DFT results

We ran r2SCAN+D4 on AuSb4Te7 (P-3m1) and found that its volume is 31 Å³/atom. We ran r2SCAN+rVV10 on Bi3SiS6 (Cmc21) and found that its volume is 25 Å³/atom. We ran r2SCAN0 on Sr24CeHf5O36 (P-3) and found that its volume is 16 Å³/atom. When Sr3MnTi2O9 (P-3m1) is calculated with r2SCAN+U, the volume is 12 Å³/atom. We ran r2SCAN+rVV10 on KCd4Ga5S12 (P1) and found that its volume is 23 Å³/atom. We ran r²SCAN on Ca2LaGe4 (Immm) and found that its volume is 24 Å³/atom. We ran r2SCAN+rVV10 on MgRuSb (F-43m) and found that its volume is 20 Å³/atom. We ran HSE on rock-salt BaO and found that its volume is 21 Å³/atom. As measured, Na2Ti2Si2O9 (Pbcn) has a volume of 11.04 Å³/atom (diffraction). We ran r2SCAN+U on Na2Ti2Si2O9 (Pbcn) and found that its volume is 11 Å³/atom. We ran r2SCAN+rVV10 on ScAg2 (I4/mmm) and found that its volume is 18 Å³/atom. When Hf7Pd16PtSn8 (Fm-3m) is calculated with r²SCAN, the volume is 17 Å³/atom. We ran r²SCAN on BaCaTi2O6 (Pmm2) and found that its volume is 12 Å³/atom. We ran r²SCAN on MgPd6Cu2 (P4_2/mnm) and found that its volume is 14 Å³/atom. We ran GGA-PBEsol on Zr3Zn (I4/mmm) and found that its volume is 20 Å³/atom. When Sc3Ga (P6_3/mmc) is calculated with r²SCAN, the volume is 21 Å³/atom. We ran GGA-PBEsol on tau-boride Hf2Ni21B6 and found that its volume is 10 Å³/atom. We ran GGA-PBEsol on UNiAs2 (P4/nmm) and found that its volume is 17 Å³/atom. When AgPd5Te8 (F-43m) is calculated with r²SCAN, the volume is 26 Å³/atom. We ran r²SCAN on TiW8 (R-3) and found that its volume is 16 Å³/atom. We ran r²SCAN on Hf3IrN (Cmcm) and found that its volume is 16 Å³/atom. When Cs4Sm4Si4OS15 (P1) (non-spin-polarized) is calculated with r2SCAN+rVV10, the volume is 26 Å³/atom. We ran r²SCAN on Ce2Ni4AlSi3 (P-4m2) and found that its volume is 15 Å³/atom. We ran r²SCAN on DyPd5Ge (P4/mmm) and found that its volume is 17 Å³/atom. When PrHf4N6 (Cmcm) is calculated with r²SCAN, the volume is 13 Å³/atom. When Ag8Cd3Ge4WTe12Se4 (Cm) is calculated with r2SCAN+rVV10, the volume is 30 Å³/atom. When BaSnSb2 (P2_1/m) is calculated with r2SCAN+rVV10, the volume is 34 Å³/atom. We ran r2SCAN+rVV10 on BiInO4 (P2/c) and found that its volume is 13 Å³/atom. As measured, CdIn2S4 (Fd-3m) has a volume of 22.48 Å³/atom (diffraction). We ran r2SCAN+rVV10 on CdIn2S4 (Fd-3m) and found that its volume is 23 Å³/atom. When Zr4VO8 (C2) is calculated with r2SCAN+U+rVV10, the volume is 13 Å³/atom. In the lab, SiSe2 (Ibam) shows a volume of 28.25 Å³/atom (diffraction). We ran rev-vdW-DF2 on orthorhombic SiSe2 (Ibam) and found that its volume is 28 Å³/atom. When Tl24Hg7CdBr40 (I-4m2) is calculated with HSEsol, the volume is 32 Å³/atom. We ran r2SCANh on Cu18Sc17VO36 (P-3m1) and found that its volume is 13 Å³/atom.